DFT results

Crystal	Space group	System	experiment	Method	Result
ceria (CeO2)	Fm-3m	+1% uniaxial strain along [111]	unstrained CeO2 (Fm-3m): density = 7.22 g/cm³; unstrained CeO2 (fluorite, Fm-3m): a = 5.41 Å (X-ray diffraction)	PBEsol	a-axis lattice constant 5.403 angstrom; crystal density 7.248 g cm⁻³; mean nearest-neighbour (NN) spacing 2.333 angstrom; d_min(Ce–first shell) 2.333 angstrom; largest Ce–ligand distance in the first coordination shell 2.358 angstrom; strain averaged over the two transverse directions -0.350 %
ZrPtGe	F-43m	-	-	PBEsol	a-axis lattice constant 6.128 angstrom; crystal density 10.36 g cm⁻³; mean nearest-neighbour (NN) spacing 2.653 angstrom; d_min(Zr–first shell) 2.653 angstrom; largest Zr–ligand distance in the first coordination shell 2.653 angstrom
tetragonal GaAl2P3	I-4m2	-0.8% uniaxial deformation along [001]	-	PBEsol	a-axis lattice constant 3.874 angstrom; c-axis lattice parameter 16.23 angstrom; crystal density 2.954 g cm⁻³; mean nearest-neighbour (NN) spacing 2.362 angstrom; d_min(Al–first shell) 2.362 angstrom; largest Al–ligand distance in the first coordination shell 2.365 angstrom
hcp strontium	P63/mmc	-	a = 4.32, c = 7.06 Å (β, hcp), density = 2.55 g/cm³ (hcp, 521 K, X-ray)	PBEsol	a-axis lattice constant 4.179 angstrom; c-axis lattice parameter 6.921 angstrom; crystal density 2.779 g cm⁻³; mean nearest-neighbour (NN) spacing 4.179 angstrom
marcasite-type FeSe2	Pnnm	+2.4% biaxial strain in the (100) plane	FeSe2 (Pnnm): a = 4.801, b = 5.787, c = 3.586 Å (single crystal, on the paper's own axes); unstrained FeSe2 (ferroselite, Pnnm): density = 7.134 g/cm³ (298 K, X-ray cell volume)	PBEsol	a-axis lattice constant 4.656 angstrom; b-axis lattice constant 5.831 angstrom; c-axis lattice parameter 3.634 angstrom; crystal density 7.197 g cm⁻³; mean nearest-neighbour (NN) spacing 2.368 angstrom; d_min(Fe–first shell) 2.368 angstrom
2H-SnS2	P-3m1	-1% biaxial strain in the (0001) plane	unstrained SnS2 (P-3m1): a = 3.652, c = 5.902 Å (single crystal, vapor transport, 5% excess sulfur, X-ray diffraction), density = 4.5 g/cm³ (288 to 298 K)	PBE+D3(BJ)	a-axis lattice constant 3.636 angstrom; c-axis lattice parameter 5.844 angstrom; crystal density 4.537 g cm⁻³; mean nearest-neighbour (NN) spacing 2.576 angstrom; d_min(S–first shell) 2.576 angstrom; largest S–ligand distance in the first coordination shell 2.576 angstrom
tetragonal HfSiC2	P-4m2	biaxially strained by +1.5% in the (001) plane	-	r2SCAN	a-axis lattice constant 3.349 angstrom; c-axis lattice parameter 4.729 angstrom; crystal density 7.220 g cm⁻³; mean nearest-neighbour (NN) spacing 2.009 angstrom; d_min(Si–first shell) 1.964 angstrom; largest Si–ligand distance in the first coordination shell 1.964 angstrom
CsCl-type ruthenium monosilicide	-	-	a = 2.9 Å (α, CsCl type), density = 8.5 g/cm³ (β, B2)	PBEsol	a-axis lattice constant 2.910 angstrom; crystal density 8.703 g cm⁻³; mean nearest-neighbour (NN) spacing 2.520 angstrom